At the DFT (PBEsol) level, SnGeSeTe (space group P4mm, tetragonal) (at 1.5 GPa) shows a dilatation ΔV/V of -3.078 %.
At the HSE06 hybrid DFT level, Sr4ZnS5 (space group I4/mmm, tetragonal) shows a θ_D from the mean sound velocity of 332.2 K.
According to HSE06 hybrid DFT, Cs2O8IBr (space group I-4m2) (+1.5% biaxial strain in the (001) plane) has a calculated E_g of 4.64 eV.
At the r2SCAN meta-GGA level, Cd4ZnS4Se (space group R3m, rhombohedral) shows a min. optical phonon freq. at Γ (imag. as negative) of 28.62 1/cm, a mean electronic dielectric constant ε_∞ of 5.689 and a mean long-wavelength refractive index of 2.385.
According to AM05, Mn5W (space group C2/m, monoclinic) has a calculated E_g of 0.00 eV.
At the WC level, Sc2S3 (space group R-3c, rhombohedral) (+1.6% biaxial strain in the (11-20) plane, other dimensions held) shows a calculated E_g of 1.50 eV. In experiments on unstrained Sc2S3 (Fddd), the band gap is 2.8 eV.
At the HSE06 hybrid DFT level, Sr3Sc2Ag2O5Se2 (space group I4/mmm) shows a calculated E_g of 2.32 eV. In experiments on it, the band gap is 2.4 eV (polycrystal, 295 K, diffuse reflectance).
At the HSE06 hybrid DFT level, CsAuZnTe2 (space group Cmme) shows an average volume per atom of 36.0 Å³ per atom.
At the r2SCAN meta-GGA level, hexagonal diamond Si (space group P63/mmc, hexagonal) (+1.5% biaxial strain in the (10-10) plane) shows a min. optical phonon freq. at Γ (imag. as negative) of 114.8 1/cm, a lattice thermal conductivity at 300 K, averaged over x, y and z of 119.5 W/(m K), a lattice thermal conductivity perpendicular to the c axis at 300 K of 124.6 W/(m K), a c-axis lattice thermal conductivity at 300 K of 109.3 W/(m K) and an orientation-averaged phonon thermal conductivity at 300 K for isotopically pure material of 128.0 W/(m K). Experiment gives unstrained Si (diamond cubic, Fd-3m) a thermal conductivity of 150 W/(m K) (300 K). Experiment gives unstrained Si (diamond, Fd-3m) a thermal conductivity of 1.48 W/(cm K) (300 K) and a thermal conductivity of 1.57 W/(cm K).
At the r2SCAN meta-GGA level, WMo4 (space group C2/m, monoclinic) (remark: without LO-TO splitting) shows a highest phonon wavenumber at q = 0 (without LO–TO splitting) of 251 1/cm.
According to r2SCAN meta-GGA, Pd5Pt (space group P4/mmm) has an average volume per atom of 15.0 Å³ per atom.
At the PET-MAD-S 1.6 (machine-learned potential) level, ZnAlAsS (space group R3m, rhombohedral) (+2% biaxial strain in the (10-10) plane) shows an average volume per atom of 21.9 Å³ per atom.
According to r2SCAN meta-GGA, Ba4Mg2Sb3As (space group Cm, monoclinic) has a harmonic mean of the directional hole effective masses of 0.412 m₀.
According to HSE06 hybrid DFT, NbAg4 (space group I4/m) (-3% biaxial strain in the (001) plane) has an average volume per atom of 17.0 Å³ per atom.
At the HSE06 hybrid DFT level, Heusler HfPd2Sn (-0.8% biaxial strain in the (001) plane) shows a calculated E_g of 0.00 eV.
At the EAM (force field) level, TiCuAl (space group Imma) shows a min. optical phonon freq. at Γ (imag. as negative) of -35.86 1/cm.
At the DFT (PBEsol) level, MgYInSiO6 (space group R3) shows a calculated E_g of 2.51 eV.
At the r2SCAN+rVV10 level, Mg2MnI6 (space group C2/m, monoclinic) shows an average volume per atom of 34.1 Å³ per atom.
According to HSE06 hybrid DFT, Mn2CoZn (space group P4mm, tetragonal) (remark: without LO-TO splitting) has a highest phonon wavenumber at q = 0 (without LO–TO splitting) of 231 1/cm.
According to RPA@r2SCAN, TaMoB2 (space group Amm2, orthorhombic) has an E_f of -0.69 eV atom⁻¹.
According to rSCAN, InSc3O6 (space group R-3, rhombohedral) has a calculated E_g of 4.77 eV.
At the MACE-MPA-0 (machine-learned potential) level, MgZn4Te5 (space group I-4m2, tetragonal) shows an E_f of -0.57 eV atom⁻¹.
According to HSE06 hybrid DFT, LaAgHgGa2 (space group F222) has a DOS within ~0.4 eV of E_F of 0.322 states/eV per atom.
At the vdW-DF2 level, CdSnZn2Te4 (space group I-4, tetragonal) shows a harmonic mean of the directional hole effective masses of 0.580 m₀.